Calculated properties

r2SCAN meta-GGA gives In4Ga3PAs6 (R3m) (-0.5% uniaxial strain along [0001]) a calculated smallest direct gap of 0.254 eV. DFT (PBEsol) predicts that Al1 In1 O3 (No. 194) (+0.5% uniaxial deformation along [0001]) has a calculated smallest direct gap of 2.581 eV. Experiment gives GaP (wurtzite, P63mc) a band gap of 2.13 eV (nanostructure, 4 K). GW (G0W0@PBEsol) predicts that 2H-GaP (+2.4% uniaxial deformation along [11-20]) has a calculated smallest direct gap of 1.724 eV. r2SCAN+rVV10 gives Sb4 Se1 Te5 (No. 8) (under 3 GPa) (remark: doubtful: the gap is so narrow that the bands may be crossed or inverted) a calculated smallest direct gap of 0.052 eV. WC predicts that Mg2 N2 Sr1 (No. 99) (-1.5% uniaxial deformation along [100]) has a calculated smallest direct gap of 1.385 eV. HSE06@PBE gives a two-dimensional crystal of Mo1 O6 W1 (-0.8% in-plane biaxial strain) a calculated smallest direct gap of 3.692 eV. PBE0 predicts that Al2 As1 P1 (No. 8) (under 1.5 GPa) has a calculated smallest direct gap of 3.112 eV. DFT (PBE) predicts that Al2 Ga1 In1 S6 (No. 146) has a calculated smallest direct gap of 2.000 eV. In experiments on Bi1 Sb1 Se2 Te1 (alloy, R-3m), the band gap is 0.16 eV (300 K, onset of infrared transmittance). PBE0 predicts that Bi1 Sb1 Se2 Te1 (No. 160) (remark: doubtful: the step to a band edge, which was taken from another method's bands, may not hold here) has a calculated smallest direct gap of 0.579 eV. DFT (PBE) gives Ag1 Br1 Cl1 Na1 (No. 156) a calculated smallest direct gap of 2.166 eV. GFN1-xTB (tight binding) gives a two-dimensional crystal of Mo2 S4 Se1 Te1 W1 (+3% in-plane biaxial strain) a calculated smallest direct gap of 1.299 eV. PBE0@PBE predicts that Ga1 In1 O6 Y2 (No. 187) ((0001) in-plane biaxial strain of -1%) has a calculated smallest direct gap of 4.942 eV. PBE+D3(BJ) gives Al1 Ga1 In1 N3 (No. 9) ((100) in-plane biaxial strain of +1.2%) a calculated smallest direct gap of 1.607 eV. HSE06@PBE predicts that Hf1 O4 Zr1 (No. 7) has a calculated smallest direct gap of 5.753 eV. DFT (PBEsol) gives Cd1 S2 Zn1 (No. 156) a calculated smallest direct gap of 1.317 eV. When Lu2 O3 (Ia-3) is measured, the band gap is 5.5 eV (optical edge). WC gives Lu2 O3 (No. 167) a calculated smallest direct gap of 3.954 eV. When La1 Nb1 O4 (C2/c) is measured, the optical gap is 4.35 eV (from a fit that allows for excitons, at an unstated temperature, by diffuse reflectance, on a powder). HSE06@PBE gives La1 Nb1 O4 (No. 115) a calculated smallest direct gap of 3.981 eV. PBE+D3(BJ) gives Se5 Te1 (No. 5) ((001) in-plane biaxial strain of +1.2%) a calculated smallest direct gap of 0.315 eV. LDA (VWN) predicts that cubic CsPbF3 has a calculated smallest direct gap of 2.549 eV. In experiments on unstrained Mg1 O1 (rocksalt, Fm-3m), the band gap is 7.5 eV (direct). DFT (PBE) predicts that Mg1 O1 (No. 225) ((001) in-plane biaxial strain of -1.6%) has a calculated smallest direct gap of 4.652 eV. Measurements on unstrained InN (P63mc) find a band gap of 0.7 eV (300 K, direct). LAK predicts that wurtzite InN (No. 186) ((0001) in-plane biaxial strain of +1.5%) has a calculated smallest direct gap of 0.162 eV. r2SCAN meta-GGA predicts that Ca1 O12 Sb4 Sr1 (No. 162) has a calculated smallest direct gap of 3.656 eV. DFT (PBE) predicts that Mo3 O12 W1 (No. 6) (sheared by +1.5% between the [100] and [001] axes) has a calculated smallest direct gap of 2.237 eV. HSE06@PBE predicts that Bi3 Sb1 Se1 Te5 (No. 8) has a calculated smallest direct gap of 0.832 eV.